DFT results

DFT (PBE) predicts that Ba4SnZr5O15 (Cmmm) (remark: doubtful) has a hole mass (harmonic mean over directions) of 1.374 m_e.
r2SCAN meta-GGA predicts that LiHg₂Si₂ (#127) (on the lattice of LiRh2Si2) has a mean distance to the nearest neighbour of 2.415 Å and a mean distance from the Hg site to its 13 nearest neighbours of 2.745 Å.
DFT (PBE) predicts that Ga₇AlP₃As₅ (#8) (+3% uniaxial strain along [001], other dimensions held) has an energy relative to the unstrained cell of 7.757 meV/atom and a uniaxial stress, positive in tension of 3.702 GPa.
Measurements on Mo0.25W0.75S2 (alloy, P63/mmc) find a band gap of 2.27 eV (1 layer, 300 K, scanning tunnelling spectroscopy). DFT-LDA gives W₃MoS₈ (#187) (+1% uniaxial strain along [1-100], other dimensions held) (remark: doubtful: the k-points may have missed a band edge, or a crossing of bands) a theoretical band gap of 0.75 eV.
PET-OMAD-S (machine-learned potential) predicts that Tl2Ba2CuO6 (I4/mmm) (-1.5% biaxial strain in the (100) plane) has an energy relative to the unstrained cell of 3.017 meV/atom and a mean in-plane stress, positive in tension of -2.027 GPa.
SevenNet-l3i5 (machine-learned potential) gives Cd2SSe (R3m) (+1% biaxial strain in the (0001) plane) a volume of 28.3 Å³/atom.
In experiments on unstrained Ta3Sn (Pm-3n), the volume is 18.36 Å³/atom (diffraction). DFT (PBEsol) predicts that A15 Ta₃Sn (-1.2% biaxial strain in the (001) plane) has a volume of 18.0 Å³/atom.
DFT (PBEsol) predicts that a two-dimensional crystal of MoSe₂ has an electron affinity of 3.77 eV.
Measurements on SrTiO3 (Pm-3m) find a volume of 11.85 Å³/atom (diffraction). rev-vdW-DF2 gives cubic perovskite SrTiO₃ a volume of 12.1 Å³/atom.
optB88-vdW gives BaSrZr2O6 (Fm-3m) a formation energy of -3.72 eV/atom.
revTPSS predicts that a two-dimensional crystal of Ge₂SSe (+1.2% biaxial strain in its plane) has a theoretical smallest direct gap of 1.568 eV.
r2SCAN meta-GGA predicts that PtGe₃Se₃Te (#123) (+2% uniaxial strain along [110]) has a mean transverse strain of -0.637 %.
DFT (PBE) predicts that ScBa₂NbO₆ (#123) has a formation energy of -3.07 eV/atom.
r2SCAN meta-GGA predicts that V₂O₅ (#8) has a mean distance from the V site to its first shell of neighbours of 1.976 Å.
PBE+D3(BJ) gives AlB5P6 (Amm2) (at 0.5 GPa) a lattice constant a of 6.727 Å, a lattice constant b of 3.275 Å, a lattice constant c of 17.48 Å, a density of 2.301 g/cm³, a mean distance to the nearest neighbour of 1.880 Å and a shortest distance from B to its first shell of neighbours of 1.785 Å.
DFT (PBE) predicts that Hf₂VSiO₈ (#115) (at 1.5 GPa) has a volume of 10.4 Å³/atom.
PET-OMat-S (machine-learned potential) predicts that BaLa3As3S (P-6m2) (remark: without LO-TO splitting) has a highest zone-center phonon frequency of 227 cm-1.
In the lab, Co0.75Mn0.25 (alloy, Fm-3m) shows an ordered moment of 0.6 μB (for Co, average moment). DFT (PBE) predicts that MnCo₃ (#221) has a density of states within about 0.2 eV of the Fermi level of 1.999 states/eV per atom, a mean Fermi velocity of 2.125 10⁵ m/s and a largest spin moment on one atom of 0.003 μB.
As measured, MgAg (Pm-3m) has a volume of 18.16 Å³/atom (diffraction). PET-MAD-S 1.6 (machine-learned potential) predicts that B2 MgAg has a volume of 18.0 Å³/atom.
SevenNet-0 (machine-learned potential) gives Zr4TaC5 (I4/mmm) (-0.8% uniaxial strain along [100]) an energy relative to the unstrained cell of 0.857 meV/atom and a uniaxial stress, positive in tension of -2.688 GPa.
Measurements on unstrained TiO2 (anatase, I41/amd) find an electron mass of 1 m_e (single crystal). DFT (PBEsol) gives bronze-phase TiO₂ (-0.75% biaxial strain in the (100) plane) a mean electron effective mass of 2.03 m_e.
SCAN gives Pb₆SnS₇ (#148) (remark: doubtful: the gap is so narrow that the bands may be inverted) a mean electron effective mass of 0.14 m_e.
Experiment gives PtCo (P4/mmm) a volume of 13.34 Å³/atom (diffraction). EAM (force field) gives L11 PtCo a volume of 12.9 Å³/atom.
WC gives Ba₃TiO₅ (#140) a theoretical band gap of 2.74 eV.
PET-OMat-S (machine-learned potential) predicts that TaTiCrC (P-3m1) has a volume of 13.5 Å³/atom.
revPBE gives ReIrCu₂N₆ (#148) (at 4 GPa) a volume of 10.4 Å³/atom.
DFT-LDA gives Ga₂TeS (#69) (remark: doubtful: it includes the strain energy of another functional's geometry) a formation energy of -0.33 eV/atom.
DFT (PBE) predicts that Zr2HfCN2 (P3m1) has a density of 9.022 g/cm³, a mean distance to the nearest neighbour of 2.293 Å, a lattice constant a of 3.265 Å, a lattice constant c of 7.991 Å and a mean distance from the Zr site to its 6 nearest neighbours of 2.313 Å.
DFT (PBEsol) gives CaSn₂Sb₂ (#139) (at 4 GPa) a lattice constant a of 4.206 Å, a lattice constant c of 15.48 Å, a density of 6.319 g/cm³, a mean distance to the nearest neighbour of 2.981 Å and a mean distance from the Sn site to its 8 nearest neighbours of 3.103 Å.
DFT (PBE) gives ScGaAlN₃ (#107) (-1.5% uniaxial strain along [110]) a lattice constant a of 3.061 Å, a lattice constant c of 12.80 Å, a density of 5.087 g/cm³, a mean distance to the nearest neighbour of 2.045 Å, a shortest distance from Sc to its first shell of neighbours of 2.146 Å and a longest distance from Sc to its first shell of neighbours of 2.231 Å.
DFT (PBE) gives InSc₃N₄ (#187) (+1.5% shear strain between [11-20] and [0001]) a hole mass (harmonic mean over directions) of 0.285 m_e, an energy relative to the unstrained cell of 1.067 meV/atom and a shear stress of 1.628 GPa.
non-SCC DFTB+LJ (tight binding) gives h-BN (#194) (+0.5% biaxial strain in the (0001) plane) (remark: doubtful) a hole mass (harmonic mean over directions) of 0.971 m_e.